Compound	Symmetry	Theory	Volume [Å³ per atom]	experiment
tetragonal AsPo₂SiZr₂	P-4m2	r²SCAN	25.5	-
triclinic CsSbSe₂	P-1	r2SCAN+rVV10	35.5	CsSbSe2 (P21/c): volume = 35.65 Å³/atom (diffraction)
triclinic Ba₁₈O₅₄PbSr₃₅	P1	r²SCAN	18.5	-
tetragonal AuI₄In	I-4	r2SCAN+rVV10	38.9	-
tetragonal Ag₂BiPd₅	I4/mmm	r²SCAN	16.7	-
monoclinic Cu₂GeS₃TeZn	Cm	r2SCAN+rVV10	20.2	-
hexagonal Ag₂Al₃Ca	P6/mmm	r²SCAN	19.2	-
cubic AlB₃Fe₁₀	Fm-3m	r²SCAN	10.8	-
orthorhombic O₄PbSr₂	Pbam	r²SCAN	15.7	volume = 15.47 Å³/atom (diffraction)
monoclinic BaPt₅Si₁₂	C2/m	r²SCAN	17.0	-
trigonal ErF₆Mo	P312	r2SCAN+U	14.9	-
orthorhombic N₂O₃Zr₃	Cmcm	r²SCAN	14.3	-